First-principles data

Crystal, Symmetry, Method, Volume [Å³ per atom], lab value
Ba3GeS5, "Pnma, orthorhombic", r2SCAN, 28.0, "volume 27.49 Å³/atom (296 K, diffraction)"
Zn2In2S5, R3m, B3LYP, 23.6, volume 22.00 Å³/atom (diffraction)